r²SCAN gives the (112̄0) facet of hexagonal ScPtNiGa (space group No. 186) (10.4 Å film) a density of states within about 0.2 eV of the Fermi level of 0.579 states/eV per atom.
HSE06 predicts that the (10-10) surface of HfRhGe (space group P-62m) (5.7 Å film) has a work function of 4.03 eV.
r²SCAN predicts that neutral antisite Ni on the Au sublattice (NiAu) in cubic Ni₃AuO (space group No. 221) (35-atom cell) has a mean outward shift of the defect site's first shell of neighbours of -0.065 Å and a largest shift of a host atom of 0.087 Å.
PET-OMat-S (machine-learned potential) gives a neutral Al monovacancy (VAl) (site 5 of 5) in monoclinic GaAl₅As₅Sb (space group No. 6) (48-atom cell, from the pure elements) a formation energy of 3.10 eV.
r²SCAN predicts that monoclinic Y₄Co₃NiSn₂ (space group No. 8) has a formation energy of -0.45 eV per atom.
PBEsol gives neutral antisite Cs on the Rb sublattice (CsRb) in orthorhombic CsRbH₂ (space group No. 65) (under +1.2% of biaxial strain in the (110) plane, 32-atom cell) a mean outward shift of the defect site's first shell of neighbours of 0.048 Å and a largest shift of a host atom of 0.051 Å.
SOGGA gives a thin film exposing the (100) face of HfCuSi₂ (about 7 Å thick, with Au for the outermost Cu) a work function of 4.68 eV.
r²SCAN predicts that monoclinic Y₆BS₅ (space group No. 12) has a shortest distance between two atoms of 2.588 Å.
r2SCAN+rVV10 predicts that monoclinic Zr₃TiNi₄In₂Sb₂ (space group No. 5) (remark: doubtful: it includes the strain energy of another functional's geometry) has a formation energy of -0.67 eV per atom.
AM05 gives hexagonal Mg₁₄NbCu (space group No. 187) a density of states within about 0.4 eV of the Fermi level of 0.469 states/eV per atom.
r2SCAN+rVV10 predicts that neutral O in an interstitial position (Oᵢ) in trigonal CsFeGaF₆ (space group No. 149) (27-atom cell) has a net spin moment of the cell of 14 μB and a largest spin moment on one atom of 3.902 μB.
mBEEF gives the (100) surface of Ir2PdSi2 (space group P4/mbm) (17.5 Å film) a calculated band gap of 0.00 eV.
MACE-MPA-0 (machine-learned potential) predicts that Mg3Y3Ir2Au (space group P-62m) has a shear modulus (Hill average) of 36.99 GPa, a Young's modulus (Hill average) of 96.90 GPa, an elastic constant C11 of 125.3 GPa, an elastic constant C12 of 56.12 GPa, an elastic constant C13 of 70.54 GPa and an elastic constant C33 of 120.3 GPa.
HSE06 gives the (100) facet of orthorhombic YNbN₂ (space group No. 62) (8.4 Å film) (remark: doubtful: this k-mesh is coarse for a metal) an ionization energy of 3.99 eV.
LDA predicts that a freestanding sheet of tetragonal NbSiSe (space group No. 129) (3 layers) has a work function of 4.81 eV.
r²SCAN gives C14 MgIr₂ a lattice constant a of 5.164 Å, a lattice constant c of 8.397 Å, a density of 14.00 g/cm³, a mean distance to the nearest neighbour of 2.682 Å and a shortest distance between two atoms of 2.501 Å. Experimentally, it has a = 5.169, c = 8.385 Å (diffraction).
r²SCAN predicts that the (0001) facet of hexagonal Mg₃Zr₄ (space group No. 176) (9.9 Å film) has a surface energy of 1.31 J/m².
r²SCAN predicts that the (112̄0) facet of hexagonal Li₂Ba₂SbBi (space group No. 187) (4.9 Å film) has an electron affinity of 1.88 eV.
HSE06 predicts that a Si dopant on a Sn site (SiSn) in cubic SnS₂ (space group No. 227) (12.5% Si) has a lattice constant a of 10.32 Å, a mean distance from the doped site to its 6 nearest neighbours of 2.342 Å and a change in volume per atom of -3.135 %.
optPBE-vdW predicts that neutral antisite Ga on the Zn sublattice (GaZn) (14-fold site) in tetragonal Pd₄Zn₂GaSn (space group No. 123) (32-atom cell, from the pure elements) has a formation energy of 0.15 eV.
HSE06 predicts that a neutral P monovacancy (VP) (site 2 of 6) in monoclinic Ga₄P₃As (space group No. 6) (32-atom cell, from the pure elements) (remark: doubtful: it includes the strain energy of another functional's geometry) has a formation energy of 3.47 eV.
r²SCAN predicts that the (001) facet of monoclinic CoNiSi₂ (space group No. 4) (4.4 Å film) has a work function of 4.78 eV.
HSE06 gives a substitutional Zn impurity at the B site in B$_{2}$Li$_{3}$O$_{6}$Sc (space group P2$_{1}$/c, no. 14) (on 1 of 8 sublattice sites) a lattice constant a of 4.795 Å, a lattice constant b of 6.014 Å, a lattice constant c of 9.526 Å, a mean distance from the doped site to its 3 nearest neighbours of 1.800 Å and a change in volume per atom of 2.539 %.
r²SCAN predicts that a W dopant on a Sr site (WSr) in monoclinic SrCa₂YPt (space group No. 10) (1 in 6) (remark: doubtful: it includes the strain energy of another functional's geometry) has a substitution energy of 4.66 eV.